With DFT-PBEsol, we obtain for PbSb2Te4 (space group I-4m2) a ρ_calc of 6.794 g/cc, an average nearest-neighbor distance of 3.033 Å, a lattice parameter a of 6.167 Å, a length of lattice vector c of 12.35 Å and an average Pb-site bond length (6 nearest neighbors) of 3.115 Å.
With DFT-PBEsol, we obtain for Mn2NiAuSb2 (space group R3m) a ρ_calc of 8.954 g/cc, an average nearest-neighbor distance of 2.551 Å, a lattice parameter a of 4.283 Å, a length of lattice vector c of 21.34 Å and an average Au-site bond length (8 nearest neighbors) of 2.716 Å.
With PET-OMat-S (machine-learned potential), we obtain for La2ScFeO6 (space group P4/mmm) (remark: without LO-TO splitting) a highest optical phonon frequency at Γ of 692 cm-1.
With DFT-PBEsol, we obtain for Ti3MoSi3Ge (space group Pm) (under uniaxial strain of -3% in the [100] direction) (remark: doubtful: it relaxed to a cell whose proportions differ from the given one's by over 8%) a volume of 14.3 A^3/atom.
With SevenNet-l3i5 (machine-learned potential), we obtain for Sn2Ge5Se7 (space group C2/m) (under uniaxial strain of -3% in the [001] direction) a volume of 24.2 A^3/atom.
With DFT-PBEsol, we obtain for W2MoO9 (space group Cmmm) (biaxial ε∥ = -1.5%, (001) plane) a lattice parameter a of 7.296 Å, a unit cell dimension b of 12.61 Å, a length of lattice vector c of 3.809 Å, a ρ_calc of 5.760 g/cc, an average nearest-neighbor distance of 1.886 Å and a min. W–1NN distance of 1.886 Å.
Calculations on VWMoSi6 (space group Fmm2) with DFT-PBE yield a volume of 13.4 A^3/atom.
With PET-MAD-S 1.6 (machine-learned potential), we obtain for ordered HgS0.75Te0.25 (space group P3m1) a modulus of rigidity (Hill average) of 13.51 GPa, an isotropic Young's modulus in the Voigt–Reuss–Hill (VRH) scheme of 37.11 GPa, a C11 of 67.09 GPa, a C12 of 41.47 GPa, a C13 of 34.73 GPa and a C33 of 82.97 GPa.
With DFT-PBEsol, we obtain for rutile-type iridium oxide a volume of 10.5 A^3/atom. Experimentally, IrO2 (P42/mnm) has a volume of 10.68 Å³/atom (diffraction).
With DFT-PBE, we obtain for BiGaO3 (space group P63/mmc) a directional harmonic mean hole mass ⟨1/mh*⟩⁻¹ of 1.314 m_e, a modulus of rigidity (Hill average) of 44.29 GPa, an isotropic Young's modulus in the Voigt–Reuss–Hill (VRH) scheme of 120.3 GPa, a C11 of 170.0 GPa and a C12 of 109.7 GPa.
With MACE-MPA-0 (machine-learned potential), we obtain for TiMoSi4 (space group P2/c) a formation enthalpy of -0.50 eV/atom.
With SevenNet-0 (machine-learned potential), we obtain for VZrCN (space group R3m) a softest optical mode frequency at q = 0 (negative if unstable) of 120.5 cm-1.
Calculations on Ta3W2C5 (space group C2/m) with WC yield an electronic density of states near the Fermi level (within about 0.2 eV) of 0.361 states/eV per atom.
With DFT-r2SCAN, we obtain for Nb3TiO8 (space group Cmmm) a formation enthalpy of -2.90 eV/atom.
Calculations on AlB3N4 (space group P-6m2) (at 4 GPa) with DFT-r2SCAN yield an electronic density of states near the Fermi level (within about 0.4 eV) of 0.149 states/eV per atom.
Calculations on Hf2ZrGeO8 (space group Cmmm) with DFT-r2SCAN yield a calculated direct band gap of 3.039 eV.